Simulation summary

W3Si4O8S6 (space group P-62m, No. 189), temperature: 300
functional: Boltzmann equation in r2SCAN+rVV10
average lattice thermal conductivity at 300 K (r2SCAN+rVV10): 52.8 W/(m K)
mean fractional phonon linewidth at T = 300 K from r²SCAN Boltzmann transport calculations: 0.52 %
off-diagonal share of the lattice thermal conductivity at 300 K from r2SCAN Boltzmann transport: 1.46 %

Ba2BiHgO6 (space group R-3, No. 148)
functional: r²SCAN
E_form: -1.65 eV atom⁻¹

Li5Te4I (space group I4/mmm, No. 139)
functional: r2SCAN+rVV10
D_calc: 4.68 g cm⁻³
energy above the convex hull of competing phases: 270 meV atom⁻¹
cohesive energy: 2.67 eV atom⁻¹
density of states at the Fermi level: 0.64 per eV per atom

UCrC2 (space group Pnma)
functional: r²SCAN
magnetic moment per atom: 0.00 μ_B/atom

Sr3BiN (space group Pm-3m), temperature: 300
functional: r²SCAN
largest eigenvalue of κ_lat (r2SCAN, phonon BTE, T = 300 K): 2.91 W/(m K)
isotopically pure average lattice thermal conductivity at 300 K (r2SCAN, BTE): 2.91 W/(m K)
four-phonon scattering fraction for heat-carrying modes at 300 K from the Boltzmann transport equation with r2SCAN: 15.0 %
r2SCAN BTE mean free path Λ_50 at 50% thermal conductivity accumulation at 300 K: 7.3 nm
κ_ph,a (300 K, r2SCAN BTE): 2.91 W/(m K)
κ_lat,b (300 K, BTE, r2SCAN): 2.91 W/(m K)

Lu4ScRu3 (space group P4/mmm, No. 123)
functional: r²SCAN
minimum optical vibrational frequency: 41 cm⁻¹
ω_max(Γ) without LO-TO splitting: 166 cm⁻¹
in-phase vibration frequency of Sc and its periodic replicas: 112 cm⁻¹

Fe6GeSi (space group P4/mmm, No. 123)
functional: r²SCAN
volume: 11.6 A^3/atom

PbBi12O20 sillenite
functional: r²SCAN
optical dielectric constant calculated with r2SCAN: 5.71

Ba2PbTiO6 (space group Pmc21)
functional: r²SCAN
shear modulus G: 62 GPa
Young's modulus of elasticity: 157 GPa

calcium titanate (space group R-3, No. 148)
functional: r²SCAN
shear modulus G: 66 GPa
Young's modulus of elasticity: 173 GPa
experimental value: CaTiO3 (Pnma): shear modulus 106 GPa (ultrasonic interferometry)

MgB2C (space group Cmmm, No. 65)
functional: r²SCAN
D_calc: 2.56 g cm⁻³
energy above the convex hull of competing phases: 175 meV atom⁻¹
cohesive energy: 5.45 eV atom⁻¹
density of states at the Fermi level: 0.16 per eV per atom

alpha-GeTe (space group R3m), temperature: 300
functional: Boltzmann equation in r2SCAN+rVV10
κ_l,avg (300 K, phonon BTE, r2SCAN): 3.96 W/(m K)
minimum principal component of κ_ph(300 K) from the BTE at the r²SCAN level: 2.73 W/(m K)
ratio of maximum to minimum directional lattice thermal conductivity at 300 K from the Boltzmann transport equation with the r2SCAN functional: 1.68
mean fractional phonon linewidth at T = 300 K from r²SCAN Boltzmann transport calculations: 1.59 %
off-diagonal share of the lattice thermal conductivity at 300 K from r2SCAN Boltzmann transport: 1.70 %
experimental value: thermal conductivity 2.04 W/(m K) (lattice part)

silicon dicarbide (space group P4_32_12, No. 96)
functional: r2SCANh
ε_inf: 10.41
lowest optical phonon frequency at Γ: 234 cm⁻¹
max. Gamma-point phonon frequency (incl. LO/TO splitting): 970 cm⁻¹

TlSn2Br5 (space group I4/mcm, No. 140), (103) facet
functional: r2SCAN+rVV10
surface formation energy: 0.22 J m⁻²

Zn3Sn2P4Te (space group I-4m2, No. 119)
functional: r2SCAN+rVV10
volume: 23.4 A^3/atom

KNaO2 (space group P63/mmc), (10-11) surface, another cut
functional: r²SCAN
remark: may be polar
surface formation energy: 0.64 J m⁻²

Ca122 (space group I4/mmm, No. 139), double counting: fixed, bands: r2scan, kelvin: 600
functional: r2SCAN+DMFT at 600 K with a fixed double counting, paramagnetic, with an assumed rate for phonons
electrical resistivity at 600 K from dynamical mean-field theory: 223 micro-ohm cm

W2Si3O12 (space group Pbcn, No. 60)
functional: r²SCAN
shear modulus G: 58 GPa
Young's modulus of elasticity: 147 GPa

Ba3Ga2Ge4 (space group Cmcm, No. 63)
functional: r²SCAN
shear modulus G: 36 GPa
Young's modulus of elasticity: 85 GPa

LiCaBr3Cl2 (space group Ima2, No. 46)
functional: HSEsol
theoretical band gap E_g: 2.77 eV

calcium metavanadate (space group C2/m, No. 12)
functional: r²SCAN
D_calc: 3.57 g cm⁻³
energy above the convex hull of competing phases: 7 meV atom⁻¹
cohesive energy: 5.97 eV atom⁻¹

Ga8Sn3Te17 (space group Pm, No. 6)
functional: r2SCAN+rVV10
bulk modulus K: 20 GPa

Lu4HfTi3O14 (space group Cm, No. 8)
functional: r2SCAN+U
shear modulus G: 92 GPa
Young's modulus of elasticity: 232 GPa

arsenic trisulfide (space group P6_3, No. 173), temperature: 600, bands: hse06, doping: 21
functional: Boltzmann transport with scattering in proportion to the density of states (r2SCAN's bands fitted to HSE06's, with spin-orbit coupling)
n-type Seebeck coefficient S (n = 10²¹ cm⁻³, T = 600 K, τ⁻¹ ∝ DOS): -133 μV/K

KYTe4 (space group P4/nbm, No. 125), start: r²SCAN, carriers: electrons
functional: G0W0@r2SCAN, with spin-orbit coupling where it matters, averaged at 300 K, over all directions
⟨m_e*⟩ (G₀W₀): 0.60 m0

hafnium monoxide (space group P-62m, No. 189), compare: mixture
functional: GGA-PBEsol
V_PBEsol: 12.25 A^3/atom
E_form at the PBEsol level: -2.668 eV atom⁻¹

Tl2MgSnSe4 (space group I-42m, No. 121)
functional: r2SCAN+rVV10
magnetic moment per atom: 0.00 μ_B/atom

La3YGa4O12 (space group R3c, No. 161)
functional: r²SCAN
lowest eigenvalue of the piezoelectric strain tensor d_3jk (field along polar axis 3): -0.8 pC/N
maximum thickness-shear electromechanical coupling coefficient k²: 2.8 %
largest transverse piezoelectric stress coefficient e31,f of a film clamped in plane: 0.51 C m⁻²
maximum piezoelectric energy-harvesting FOM (e31,f)²/(ε_0ε_r): 1.0 GPa

Mn2NiBe (space group P4/nmm, No. 129)
functional: r2SCAN, quasi-harmonic to first order
α_V/3 at 300 K (r2SCAN): 12.4 ppm/°C
average linear thermal expansion coefficient from 300 to 1000 K calculated with r2SCAN: 13.0 ppm/°C
mode-averaged Grüneisen parameter at 300 K calculated with the r²SCAN functional: 1.10
isochoric temperature derivative of pressure at 300 K from r2SCAN: 3.50 MPa/K

Al2Sn3F12 (space group R3c, No. 161)
functional: HSE06, on the structure from r2SCAN, of the electrons alone, at long wavelengths
Δn (HSE06): 0.029
n_HSE06: 1.605

MgAuGa (space group Pnma, No. 62)
functional: r²SCAN
hyperbolic bandwidth: 0.00 eV
chroma C*: 5
L* value: 80
CIELAB a*: 2
b* value: -4
smallest principal plasma frequency ħω_p: 5.60 eV

Y3AgCuAuTe6 (space group P3m1, No. 156)
functional: Boltzmann equation in r2SCAN
mean fractional phonon linewidth at T = 300 K from r²SCAN Boltzmann transport calculations: 8.54 %